DFT results

La$_{2}$CoGa$_{8}$ [P4/mmm, no. 123] / MACE-MPA-0 (machine-learned potential) / elastic modulus C$_{44}$ 44.76 GPa / Voigt-Reuss-Hill Poisson ratio ν$_{VRH}$ 0.218 / polycrystalline longitudinal sound velocity 4.330 km/s / transverse sound velocity v$_{t}$ of the polycrystalline aggregate 2.601 km/s / θ$_{D}$ from the mean sound velocity 314.6 K
IrRh$_{5}$Al$_{8}$ [P2/m, no. 10], biaxially strained by +0.75% in the (001) plane / PBEsol / cell volume per atom 14.8 Å^3/atom
theta-Al$_{2}$Cu, uniaxial strain ε = -2.25% along [100] / HSE06 / cell volume per atom 14.6 Å^3/atom; vs experiment: unstrained Al2Cu (I4/mcm): volume = 14.96 Å³/atom (diffraction)
CeCo3B2 (cerium cobalt boride) [P6/mmm], +3% biaxial strain in the (0001) plane, other dimensions held / LAK / density of states N(E) averaged over approximately E$_{F}$ ± 0.2 eV 0.539 states/eV per atom